Calculated properties

Within DFT-r2SCAN, As2Be3Cd12Se13 (space group I-4) (well-separated dopants) is found to have an interaction energy of the pair (negative for attraction) of -0.114 eV. The K_Sr defect in orthorhombic HfO3Sr (space group Pnma) (1 in every 8 substituted) was studied in DFT-r2SCAN, where its substitution energy equals 4.9 eV. The neutral O_i defect in MoTa5 (space group P4/mmm) (Mo-rich environment, 24 atoms per supercell) was studied in DFT-PBEsol, where its formation energy equals -3.0 eV. Within DFT-r2SCAN, BiCsRbTl (space group Imm2) is found to have a formation energy of -0.4 eV per atom. When NbO4Y (C2/c) is measured, the band gap is 4.1 eV (powder, absorption edge and luminescence excitation). Within DFT-HSE06, tetragonal NbO4Y (space group I41/a) is found to have a theoretical widest gap near the Fermi level of 5.575 eV and a theoretical gap between filled and empty levels of 5.575 eV. Within r²SCAN+SOC, a neutral Pd vacancy (site 2 of 4) in Pd3Bi (space group Pmma) (32-atom cell, Bi-rich) (remark: doubtful: it includes the strain energy of another functional's geometry) is found to have a formation energy of 0.1 eV. The neutral Xe_i defect in CScSeY (space group R3m) (64-site supercell) was studied in DFT-r2SCAN, where its largest shift of a host atom equals 3.241 Å. ScCrW4 (space group Cm) was studied in PET-OMat-S (machine-learned potential), where its volume equals 16 Å³ per atom. Within DFT-r2SCAN, the (010) surface of KSnH (space group P21/m) (6.9 Å film) is found to have a distance between the film's outermost nuclei of 4.610 Å and a shortest distance between two atoms of 1.794 Å. Within DFT-r2SCAN, the Cr_Mn defect (next to 4 Br and 2 S) in BrMnS2Sb (space group C2/m) (with 16.7% chromium) is found to have a net spin moment of the cell of 29 μB and a largest spin moment on one atom of 4.472 μB. Within DFT-r2SCAN, the (010) surface plane of Al4As3InSb2 (space group Imm2) (thickness t = 6.3 Å) is found to have an electron affinity of 4.9 eV. Within TASK, the (110) surface plane of Ba3N2OZn (space group P4/mmm) (thickness t = 14.4 Å) is found to have a theoretical band gap of 1.3 eV. Within DFT (LDA), the Pb_Bi defect in Bi6In8Mg (space group R-3) (1 in every 12 substituted) is found to have a density of states within about 0.4 eV of the Fermi level of 0.413 states/eV per atom. Within DFT-PBEsol, the (100) surface plane of CrRh3 (space group I4/mmm) (thickness t = 7.5 Å) is found to have a density of states within about 0.2 eV of the Fermi level of 1.466 states/eV per atom, a spin polarisation near the Fermi level of 16.93 % and a largest spin moment on one atom of 2.588 μB. Within DFT-r2SCAN, the neutral V_Mn defect in a sheet of MnS2 (36-site supercell) is found to have a height between the outermost atoms of 2.632 Å, a mean outward shift of the defect site's first shell of neighbours of 0.066 Å and a largest shift of a host atom of 0.074 Å. Within DFT-PBEsol, the neutral V_Hf defect in Co5Hf (space group F-43m) (Co-rich environment, 24 atoms per supercell) is found to have a formation energy of 4.0 eV. Within DFT-r2SCAN, the (100) surface plane of MoTi4 (space group I4/m) (thickness t = 10.7 Å) is found to have a work function of 3.7 eV. Ag3Cu7 (space group P4mm) was studied in MACE-MPA-0 (machine-learned potential), where its volume equals 14 Å³ per atom. The (110) surface plane of GeRh2Zn (space group P4/mmm) (thickness t = 8.5 Å) was studied in HSEsol, where its theoretical band gap equals 0.0 eV. The (11-20) surface plane of HfN2Zn (space group P3m1) (thickness t = 4.8 Å) was studied in DFT-PBEsol, where its theoretical band gap equals 1.8 eV. Within DFT-r2SCAN, the Ta_Sc defect in B2Co3Sc (space group P6/mmm) (1 in every 6 substituted) is found to have a substitution energy of 0.8 eV. The Nb_Ta defect in SSe3TaW (space group P-6m2) (1 in every 6 substituted) was studied in rVV10, where its density of states within about 0.4 eV of the Fermi level equals 0.434 states/eV per atom. Within DFT-HSE06, a neutral P vacancy (next to 1 B) in Ga3Al2B3P8 (space group P222) (32-atom cell, from the pure elements) (remark: doubtful: it includes the strain energy of another functional's geometry) is found to have a formation energy of 3.2 eV. Within r²SCAN+rVV10, the (110) surface plane of CrN5Nb4 (space group I4/m) (thickness t = 9.7 Å) is found to have a magnetic moment of 0.3 μB per atom. V substituting for Ge in Ga2GeO5 (space group Pnnm) (1 in 4) was studied in r²SCAN+rVV10 (remark: doubtful: differences from other cells or methods may come from unequal k-meshes, smearings or other settings), where its largest spin moment on one atom equals 0.784 μB. Ir3Sn2Ti2 (space group R3m) was studied in DFT-PBEsol, where its volume equals 17 Å³ per atom. A neutral Ge vacancy (next to 3 Ge, 2 Si, 2 Ti and 3 V) in Ti3VGe4Si4 (space group C2) (36-atom cell, from the pure elements) was studied in DFT-PBEsol, where its formation energy equals 2.0 eV. Within DFT-r2SCAN, the (110) surface of Ni2AgCu5 (space group Pmm2) (8.3 Å film) is found to have a work function of 4.8 eV. The (11-20) surface plane of Ba2SnTe3 (space group P-3m1) (thickness t = 9.5 Å) was studied in DFT (LDA), where its electron affinity equals 2.4 eV. Within DFT-PBEsol, Os substituting for Fe in B2 CoFe (space group Pm-3m) (1 in 16) is found to have a density of states within about 0.4 eV of the Fermi level of 0.884 states/eV per atom, a spin polarisation near the Fermi level of -59.48 %, a net spin moment of the cell of 69.54 μB and a largest spin moment on one atom of 2.781 μB. Within SevenNet-0 (machine-learned potential), Ca3Ga2InZn9 (space group Fmm2) is found to have a formation energy of -0.3 eV per atom. CuGaPt4 (space group C2/m) was studied in DFT-PBEsol (remark: without LO-TO splitting), where its highest zone-center phonon equals 237 cm⁻¹.